Computed values

According to DFT-LDA, VAlAs2I2 [Cm] (remark: doubtful: it includes the strain energy of another functional's geometry) has a formation enthalpy of -0.33 eV/atom. According to DFT (PBE), ScRb3I6 [Fm-3m] has a formation enthalpy of -1.49 eV/atom. At the DFT-LDA level, Al2NP [R-3m] shows a formation enthalpy of -0.65 eV/atom. According to DFT (PBE), Zr5SnBa4O15 [Cmmm] has a formation enthalpy of -3.09 eV/atom. According to PBE+D3(BJ), Mg6S5Se [P3m1] (remark: doubtful: it includes the strain energy of another functional's geometry) has a formation enthalpy of -1.43 eV/atom. At the DFT (PBE) level, NbScO4 [Cmmm] shows a formation enthalpy of -3.06 eV/atom. As measured, ZrSrO3 (orthorhombic perovskite, Pnma) has a formation enthalpy of -1768 kJ/mol (powder, 298.15 K, emf third-law analysis combined with binary oxide data). At the DFT (PBEsol) level, cubic ZrSrO3 [Pm-3m] shows a formation enthalpy of -3.35 eV/atom. According to r2SCAN meta-GGA, ZrTiSr2O6 [P4/mmm] (remark: doubtful: it includes the strain energy of another functional's geometry) has a formation enthalpy of -3.51 eV/atom. At the DFT (PBE) level, Co7Mo4Nb2 [R3m] (remark: doubtful: it includes the strain energy of another functional's geometry) shows a formation enthalpy of -0.07 eV/atom. According to MACE-MPA-0 (machine-learned potential), SnTaSr2O6 [P4/mmm] has a formation enthalpy of -2.68 eV/atom. At the optB86b-vdW level, Mo2S3Se [Cm] (remark: doubtful: it includes the strain energy of another functional's geometry) shows a formation enthalpy of -0.96 eV/atom. At the DFT (PBEsol) level, Sb2InP3 [P-6m2] shows a formation enthalpy of 0.21 eV/atom. At the DFT-LDA level, Fe2Ni3Zn [P4/mmm] (remark: doubtful: it includes the strain energy of another functional's geometry) shows a formation enthalpy of 0.06 eV/atom. At the DFT (PBE) level, In3Ga2N4As [Imm2] (remark: doubtful: it includes the strain energy of another functional's geometry) shows a formation enthalpy of 0.05 eV/atom. At the SevenNet-l3i5 (machine-learned potential) level, WNb [R-3m] shows a formation enthalpy of 0.08 eV/atom. According to MACE-MPA-0 (machine-learned potential), Ta3O2 [Aem2] has a formation enthalpy of -1.51 eV/atom. Measurements on Pd2Si (P-62m) find a formation enthalpy of -240 kJ/mol, or -0.828 eV/atom (298 K). At the revTPSS level, Pd2Si [P63/mmc] (remark: doubtful: it includes the strain energy of another functional's geometry) shows a formation enthalpy of -0.58 eV/atom. At the SCAN level, VRuSi [F-43m] (remark: doubtful: it includes the strain energy of another functional's geometry) shows a formation enthalpy of -0.36 eV/atom. At the DFT-LDA level, W4RbCsO12 [F-43m] (remark: doubtful: it includes the strain energy of another functional's geometry) shows a formation enthalpy of -2.50 eV/atom. According to r²SCAN+rVV10, BiKGe2O6 [I-42m] has a formation enthalpy of -1.67 eV/atom. At the r2SCAN meta-GGA level, Sr2CsAsCl2 [P-6m2] (remark: doubtful: it includes the strain energy of another functional's geometry) shows a formation enthalpy of -1.95 eV/atom. According to MACE-MPA-0+D3(BJ) (machine-learned potential), Hf2ScYO7 [C2] has a formation enthalpy of -3.66 eV/atom. According to LAK, HfSnO4 [I41/a] (remark: doubtful: it includes the strain energy of another functional's geometry) has a formation enthalpy of -2.90 eV/atom. According to DFT (PBEsol), SnAuCu2 [Fm-3m] has a formation enthalpy of -0.01 eV/atom.